We ran rVV10 on C11H12FIN4O3 (space group #1) (at 2 GPa) and found that its harmonic average of the effective mass of holes over crystal directions is 1.927 m_0.

We ran HSE06 hybrid DFT on CaMg5Se6 (calcium magnesium selenide) (space group #12) (+1.6% biaxial strain in the (100) plane, other dimensions held) and found that its calculated band gap Eg is 2.89 eV.

Experimentally, TiO2 (C2/m) has a = 12.197, b = 3.754, c = 6.535 Å (on the paper's own axes). Experimentally, unstrained TiO2 (TiO2(B), monoclinic, C2/m) has a density of 3.73 g/cm³. We ran r2SCAN meta-GGA on TiO2(B) (space group C2/m) (+1% uniaxial strain along [100]) and found that its a-axis lattice constant is 12.34 angstrom, its unit-cell parameter b is 3.730 angstrom, its lattice parameter c is 6.552 angstrom, its mass per unit volume is 3.685 g cm⁻³, its mean NN distance is 1.856 angstrom and its minimum distance from O to its nearest neighbors is 1.770 angstrom.

We ran DFT (PBEsol) on ordered FeCu2In0.5Ga0.5 (space group #123) (on the lattice of Fe2Rh4InGa) and found that its net spin moment is 0.71 μ_B/atom.

When intermetallic TaRuW2Mo2 (space group #139) is calculated with PET-OMat-S (machine-learned potential), the arithmetic mean of the Voigt and Reuss shear moduli is 95.93 GPa, the VRH Young's modulus is 255.3 GPa, the C11 is 383.1 GPa, the C12 is 182.8 GPa, the C13 is 189.7 GPa and the C33 is 371.0 GPa.

We ran r2SCAN meta-GGA on intermetallic Fe2Pt3Pd7 (space group #12) (on the lattice of Fe2Pt3Ni7) and found that its mean NN distance is 2.549 angstrom and its average nearest-neighbor distance at the 12-coordinate Pd site is 2.581 angstrom.

We ran r2SCAN meta-GGA on intermetallic LiMgAg2Au3 (space group #5) and found that its density of states within about 0.2 eV of the Fermi energy is 0.249 states/eV per atom, its arithmetic mean of the Voigt and Reuss shear moduli is 23.90 GPa, its VRH Young's modulus is 65.52 GPa, its ν (Hill average) is 0.371, its longitudinal wave velocity of the polycrystalline aggregate is 3.283 km/s and its S-wave velocity of the polycrystalline material is 1.488 km/s.

When HgMg2S2Te (space group #36) is calculated with PET-OMat-S (machine-learned potential), the ΔHf is -0.88 eV atom⁻¹.

We ran r2SCAN meta-GGA on A15 CoV3 and found that its V/N is 12.3 Å3/atom.

When intermetallic Pd2MnGa (space group #225) (on the lattice of Co2MnGa) is calculated with DFT-LDA, the density of states within about 0.2 eV of the Fermi energy is 0.508 states/eV per atom, the avg. Fermi velocity vF is 5.086 10⁵ m/s, the spin polarization near EF is -30.85 % and the maximum local spin moment is 3.326 μB.

We ran rev-vdW-DF2 on HfSSe (space group #186) and found that its C13 is 8.82 GPa, its C33 is 37.69 GPa, its C44 is 7.59 GPa and its ν (Hill average) is 0.243.

When intermetallic BaLa2Co (space group #166) is calculated with TM, the ΔHf is 0.07 eV atom⁻¹.

When ordered Mg0.125Cd0.5Zn0.375Te (space group #156) is calculated with PET-MAD-S 1.6 (machine-learned potential), the incompressibility is 40 GPa.

We ran r2SCAN meta-GGA on Sr2MgPd4Sb3 (strontium magnesium palladium antimonide) (space group #115) and found that its ΔHf is -0.87 eV atom⁻¹.

When Y2FeNiGe4 (yttrium iron nickel germanide) (space group #38) is calculated with DFT (PBEsol), the a-axis lattice constant is 4.112 angstrom, the unit-cell parameter b is 4.100 angstrom, the lattice parameter c is 16.47 angstrom, the mass per unit volume is 6.974 g cm⁻³ and the mean NN distance is 2.475 angstrom.

When C10O10Re2 (space group #15) is calculated with HSE06 hybrid DFT, the calculated Eg (direct) is 3.817 eV.

We ran LDA (VWN) on ScNbCu4Ga2 (space group P4/mmm) and found that its density of states within about 0.2 eV of the Fermi energy is 0.682 states/eV per atom.

When C20H14N2 (space group P-1) (at 3 GPa) is calculated with vdW-DF2, the harmonic average of the effective mass of holes over crystal directions is 2.605 m_0.

We ran r2SCAN meta-GGA on intermetallic NiCu4Ag4 (space group #139) and found that its ΔHf is 0.16 eV atom⁻¹.

When β-Zn2V2O7 (space group C2/m) (+3.6% shear strain between [010] and [100]) is calculated with DFT (PBEsol) (remark: doubtful: it relaxed to a cell whose proportions differ from the given one's by over 8%), the electron effective mass m* is 1.35 m_0.

When Sn2NbS5Se (space group #156) is calculated with vdW-DF2, the density of states within about 0.2 eV of the Fermi energy is 0.293 states/eV per atom.

When C6Al2Cl10N2Te4 (space group P-1) is calculated with HSE06+D3(BJ), the calculated Eg (direct) is 1.024 eV and the harmonic average of the effective mass of holes over crystal directions is 1.943 m_0.

When BaMnOsO6 (barium manganese osmium oxide) (space group #163) is calculated with r2SCAN meta-GGA (remark: doubtful), the energy relative to the ordered P312 structure is -0.627 meV per atom.

When MgSnH6 (magnesium tin hydride) (space group #148) is calculated with DD-PBE0, the calculated band gap Eg is 2.23 eV.